Calculated properties

Formula  Space group  System  Functional  Result  observed
monoclinic Co5O8  #5  -  r2SCAN+U  formation energy from the elements -1.08 eV atom⁻¹  -
orthorhombic Cr2PtAu  #65  -  DFT-PBE  formation energy from the elements -0.12 eV atom⁻¹  -
AgCuFe2Te4  Pm  -  DFT-r2SCAN  volumetric mass density 5.92 g/cc; energy relative to competing phases 64 meV per atom; atomisation energy per atom 3.21 eV atom⁻¹  -
monoclinic RuCl2F2  #14  -  r2SCAN+rVV10  transport spin polarization for the optimal current direction 0.0 %; max. AM spin splitting 0.00 eV; average altermagnetic spin splitting 0.000 eV; E(lowest non-altermagnetic order) − E(lowest altermagnetic order) -8.0 meV per magnetic atom  -
WIBr2  Cc  -  r2SCAN+U  net spin moment 0.00 Bohr magnetons per atom  -
monoclinic Li2MgSnS4  #10  -  DFT-r2SCAN  net spin moment 0.00 Bohr magnetons per atom  -
cubic CrMnOsGa  #216  -  DFT-r2SCAN  calculated Eg 0.00 eV  -
tetragonal CeOs4B4  #137  -  DFT-r2SCAN  bulk modulus B 292 GPa  -
alpha-PbF2  #62  -  r2SCAN+rVV10  formation energy from the elements -2.59 eV atom⁻¹  formation enthalpy -664 kJ/mol (orthorhombic)
NiPb  P63/mmc  -  DFT-r2SCAN  net spin moment 0.00 Bohr magnetons per atom  -
trigonal ZrTa2Te6  #162  -  r2SCAN+D4  atomic volume 28.7 Å³ per atom  -
cubic PaB12  #225  -  DFT-PBE  net spin moment 0.00 Bohr magnetons per atom  -
hexagonal V3Fe3B2C  #189  -  DFT-PBE  modulus of elasticity in shear 181 GPa; tensile modulus 447 GPa  -
hexagonal YZr3S6  #182  -  DFT-PBE  formation energy from the elements -1.72 eV atom⁻¹  -
orthorhombic CsPbBr2Cl  #62  -  DFT-PBEsol  calculated Eg 1.96 eV  CsPbBr2Cl (alloy, Pnma): band gap 2.59 eV
tetragonal KCuGaF6  #129  -  r2SCAN+rVV10  atomic volume 13.4 Å³ per atom  KCuGaF6 (P21/c): volume 13.52 Å³/atom (diffraction)
tetragonal Ag2ZnTe2  #137  -  DFT-r2SCAN  volumetric mass density 6.68 g/cc; energy relative to competing phases 92 meV per atom; atomisation energy per atom 2.54 eV atom⁻¹  -
rhombohedral Ni4MnO5  #166  -  DFT-HSE06  formation energy from the elements -1.56 eV atom⁻¹  -
ThNI  P-3m1  -  r2SCAN+rVV10  calculated Eg 2.02 eV  -
chalcopyrite CuAlS2  #122  -  DD-r2SCANH with spin-orbit coupling  DD-r2SCANH minimum direct gap minus fundamental gap 0.00 eV  -
cubic Sr3SbBr3  #221  -  diffusion Monte Carlo on cohesion (with LDA's fixed nodes)  diffusion Monte Carlo cohesive energy 3.71 eV atom⁻¹  -
spinel Ni3S4  -  -  DFT-PBEsol  net spin moment 0.00 Bohr magnetons per atom  -
orthorhombic CoNi14In7  #38  compare: mixture  LDA against the same mixture relaxed again  LDA energy relative to the mixture of competing phases 37 meV per atom  -
CrSe  P42/mmc  -  r2SCAN+rVV10  atomic volume 23.5 Å³ per atom  CrSe (P63/mmc): volume 17.69 Å³/atom (diffraction)